RuC$_{2}$ (Pmmn, orthorhombic) was studied in AM05, where its average DOS within approximately ±0.4 eV of the Fermi level equals 0.562 states/eV per atom.
Within MACE-MPA-0 (machine-learned potential), BaAuAs (P6$_{3}$/mmc, hexagonal) is found to have an E$_{f}$ of -0.93 eV atom⁻¹.
Ge$_{2}$AsP (Aem2, orthorhombic) (m/n superlattice, m = 2, n = 2) was studied in PBEsol, where its theoretical band-gap energy equals 0.00 eV.
rutile SnO$_{2}$ was studied in r²SCAN, where its E$_{f}$ equals -1.87 eV atom⁻¹. In experiments on it, the formation enthalpy is -138.8 kcal/mol (rutile).
Hg$_{4}$SrBiAs (R$\bar{3}$m, rhombohedral) (m/n superlattice, m = 2, n = 2) was studied in MS-B86bl (remark: doubtful: it includes the strain energy of another functional's geometry), where its E$_{f}$ equals -0.24 eV atom⁻¹.
MnRhCoAl (F$\bar{4}$3m, cubic) was studied in HSE06, where its average DOS within approximately ±0.4 eV of the Fermi level equals 0.404 states/eV per atom, its spin polarization near E$_{F}$ equals -47.72 % and its largest on-site spin moment equals 3.852 μB.
Within SevenNet-0 (machine-learned potential), MnIr$_{2}$Co (P4/mmm, tetragonal) is found to have a compression modulus of 231 GPa.
HfZrTi2Ge2 (P21/m) (2 + 2 superlattice) was studied in PET-OMAD-S (machine-learned potential), where its Hill shear modulus equals 47.10 GPa, its Hill Young's modulus E$_{H}$ equals 125.0 GPa, its isotropic Poisson ratio (VRH) equals 0.327, its longitudinal sound speed in the polycrystalline material equals 4.754 km/s, its transverse acoustic velocity v$_{T}$ in polycrystalline form equals 2.412 km/s and its elastic Debye temperature θ$_{D}$ equals 310.3 K.
Within mBEEF, Sr$_{2}$Cu$_{2}$AlGaN$_{2}$ (P2$_{1}$/m, monoclinic) (m/n superlattice, m = 2, n = 2) is found to have an average DOS within approximately ±0.4 eV of the Fermi level of 0.270 states/eV per atom.
Within PBEsol, Ti$_{4}$AlGaO$_{2}$ (P$\bar{3}$m1, trigonal) (m/n superlattice, m = 2, n = 2) is found to have an E$_{f}$ of -1.57 eV atom⁻¹.
PtPdNiAl (Pmmm) was studied in r²SCAN, where its average DOS within approximately ±0.4 eV of the Fermi level equals 0.596 states/eV per atom, its spin polarization near E$_{F}$ equals -51.82 %, its highest phonon frequency at q = 0 for the cell used in the calculation equals 273.2 cm^-1 and its largest on-site spin moment equals 0.653 μB.
Within r²SCAN, TaMo$_{3}$ (P4/mmm, tetragonal) is found to have a volumetric mass density of 12.02 g/cm3, a ⟨d$_{NN}$⟩ of 2.760 Å, a unit-cell parameter a of 4.506 Å, a unit-cell edge length c of 3.190 Å and an average nearest-neighbor distance around Ta (CN = 8) of 2.760 Å.
Fe$_{2}$Co$_{4}$AlGa (P4/mmm, tetragonal) (m/n superlattice, m = 1, n = 1) was studied in SCAN, where its average DOS within approximately ±0.4 eV of the Fermi level equals 0.399 states/eV per atom, its spin polarization near E$_{F}$ equals 0.87 % and its largest on-site spin moment equals 2.906 μB.
LaNiSnGe (Cmcm, orthorhombic) was studied in PET-OMat-S (machine-learned potential), where its E$_{f}$ equals -0.71 eV atom⁻¹.
Within r²SCAN+SOC, Hf$_{4}$AgHgN$_{2}$ (P$\bar{6}$m2, hexagonal) (m/n superlattice, m = 1, n = 1) is found to have a volume of 16.3 A^3/atom.
MnP-type ZrTe was studied in PBEsol, where its average DOS within approximately ±0.4 eV of the Fermi level equals 0.482 states/eV per atom.
YNi$_{2}$In (Pmma, orthorhombic) was studied in SevenNet-l3i5 (machine-learned potential), where its volume equals 18.1 A^3/atom.
Within r²SCAN, PtAu3 (R-3m) is found to have a volume of 16.9 A^3/atom.
Within PBEsol, HgP$_{2}$ (P6$_{3}$/mmc, hexagonal) is found to have an E$_{f}$ of 0.03 eV atom⁻¹.
Within LDA, Ni$_{2}$BC (Amm2, orthorhombic) (m/n superlattice, m = 1, n = 1) is found to have an E$_{f}$ of 0.11 eV atom⁻¹.
Within PBEsol+DMFT, MnPtSe$_{4}$ (C2/m, monoclinic) is found to have a maximum long-time d-shell magnetic moment in the paramagnetic phase of 3.509 μB and a largest instantaneous d-electron local moment of 3.707 μB.
Within r²SCAN, L10 NiFe (P4/mmm, tetragonal) is found to have a transverse acoustic velocity v$_{T}$ in polycrystalline form of 3.067 km/s and an elastic Debye temperature θ$_{D}$ of 457.4 K. Experimentally, NiFe (alloy, Fm-3m) has a Debye temperature of 419 K (from elastic constants, from low-temperature single-crystal elastic constants).
Within r²SCAN, TiNb$_{2}$Cd (P4$_{2}$/mmc, tetragonal) is found to have a theoretical band-gap energy of 0.00 eV.
Within PBEsol, Pb5SnSe6 (P4/mmm) is found to have a theoretical band-gap energy of 0.00 eV.
Within PBEsol, KNaPo (P4/nmm, tetragonal) is found to have a strong-absorption edge at α = 10 × 10⁴ cm⁻¹ of 2.515 eV, an optical reflectivity at a wavelength of 589 nm of 21.75 %, a RI at 589 nm of 2.709, an optical extinction coefficient at a wavelength of 589 nm of 0.302, a RI at 193 nm of 0.862 and an optical extinction coefficient at a wavelength of 193 nm of 1.561.
Within PBEsol, LiMgYAg (Pmm2, orthorhombic) (m/n superlattice, m = 2, n = 2) is found to have an E$_{f}$ of -0.13 eV atom⁻¹.
Within LDA, Ni$_{6}$CuAu (P2/c, monoclinic) (m/n superlattice, m = 2, n = 2) (remark: doubtful: it includes the strain energy of another functional's geometry) is found to have an E$_{f}$ of 0.10 eV atom⁻¹.
Within r²SCAN, Sc$_{2}$BiSb (P3m1, trigonal) (m/n superlattice, m = 2, n = 2) is found to have a volumetric mass density of 6.561 g/cm3, a ⟨d$_{NN}$⟩ of 2.972 Å, a unit-cell parameter a of 4.209 Å, a unit-cell edge length c of 13.88 Å, an average nearest-neighbor distance around Sb (CN = 6) of 2.964 Å and an average nearest-neighbor distance around Bi (CN = 6) of 3.008 Å.
Within revTPSS, Ta$_{2}$Ni$_{3}$ (P4/nmm, tetragonal) is found to have an average DOS within approximately ±0.4 eV of the Fermi level of 0.521 states/eV per atom.
NiAl2 (Fm-3m) was studied in SCAN, where its average DOS within approximately ±0.4 eV of the Fermi level equals 0.414 states/eV per atom.
Rh$_{2}$AlGa (R$\bar{3}$m, rhombohedral) (m/n superlattice, m = 4, n = 4) was studied in PET-MAD-S 1.6 (machine-learned potential), where its volume equals 13.3 A^3/atom.
Within PBEsol, HfZrIn6 (P4/nmm) (2 + 2 superlattice) is found to have an average DOS within approximately ±0.4 eV of the Fermi level of 0.308 states/eV per atom.